DFT results

triclinic ZrHf₃Ca₄Te₁₂ (P-1) by DFT-PBEsol -> mixing energy relative to CaHfTe₃ and CaZrTe₃ in the Pnma structure -0.100 meV atom⁻¹
wurtzite BAs by DFT-r2SCAN -> cell volume per atom 13.7 Å³/atom; vs expt.: BAs (F-43m): volume 13.63 Å³/atom (diffraction)
thenardite-type Ag₂SO₄ by DFT (LDA) (remark: doubtful: it includes the strain energy of another functional's geometry) -> E_f -0.98 eV/atom; vs expt.: formation enthalpy -170.5 kcal/mol, or -1.056 eV/atom (298 K)
NbCo2Ni (P4/mmm) by DFT-PBEsol -> a 3.641 Å, unit-cell parameter c 3.511 Å
2H-SnS₂ by DFT (LDA) (remark: doubtful: it includes the strain energy of another functional's geometry) -> E_f -0.49 eV/atom; vs expt.: formation enthalpy -167 kJ/mol (298 K)
cubic SrBa₃ (Fm-3m) by SCAN -> average DOS within approximately ±0.4 eV of the Fermi level 1.354 states/eV per atom
rhombohedral PbSiGe₂ (R3m) by DFT-PBE (remark: without LO-TO splitting) -> top zone-centre optical mode 346 1/cm
monoclinic SnGe₅C₆ (Cm) by PET-OMAD-S (machine-learned potential) -> B_0 167 GPa